DFT results

Task: estimate the OFR2 result for Bi$_{2}$CaO$_{4}$ (C2/m, #12) (remark: doubtful: it includes the strain energy of another functional's geometry).
Answer: heat of formation -1.77 eV atom⁻¹

Task: estimate the r²SCAN+SOC result for SnAg$_{8}$ (I4/mmm, #139) (remark: doubtful: it includes the strain energy of another functional's geometry).
Answer: heat of formation 0.02 eV atom⁻¹

Q: What does vdW-DF-C09 give for AgCoY$_{4}$ (C2/c, #15) (remark: doubtful: it includes the strain energy of another functional's geometry)?
A: The heat of formation is -0.18 eV atom⁻¹.

Q: What does MACE-MPA-0 (machine-learned potential) give for Au$_{2}$ScSi (Cmcm, #63)?
A: The heat of formation is -0.59 eV atom⁻¹.

Q: What does r²SCAN+SOC give for Ga$_{5}$YLa$_{4}$ (P4/mmm, #123)?
A: The heat of formation is -0.64 eV atom⁻¹.

Q: What does AM05 give for Zr$_{6}$B$_{3}$N$_{2}$ (C2/m, #12) (remark: doubtful: it includes the strain energy of another functional's geometry)?
A: The heat of formation is -0.98 eV atom⁻¹.

Q: What does r²SCAN+D4+SOC give for La2Sb (Pnma) (remark: doubtful: it includes the strain energy of another functional's geometry)?
A: The heat of formation is -1.00 eV atom⁻¹.
When La2Sb (I4/mmm) is measured, the formation enthalpy is -293.8 kJ/mol (300 K, direct-reaction isoperibol calorimetry).

Q: What does HSE06 give for SnAu$_{6}$In$_{2}$Sr$_{4}$Ge$_{7}$ (I-42m, #121)?
A: The heat of formation is -0.47 eV atom⁻¹.

Q: What does SevenNet-l3i5 (machine-learned potential) give for PtTe$_{5}$ (P2/m, #10)?
A: The heat of formation is -0.19 eV atom⁻¹.

Q: What does PBEsol give for In$_{3}$Ir$_{2}$ (P-3m1, #164)?
A: The heat of formation is -0.11 eV atom⁻¹.

Task: estimate the PBEsol result for Sc$_{2}$SbSe (P-6m2, #187).
Answer: heat of formation -1.31 eV atom⁻¹

Q: What does rev-vdW-DF2 give for a 2D sheet of W$_{2}$NbS$_{4}$Te$_{2}$ (Cm, #8) (1 layer thick) (remark: doubtful: it includes the strain energy of another functional's geometry)?
A: The heat of formation is -0.66 eV atom⁻¹.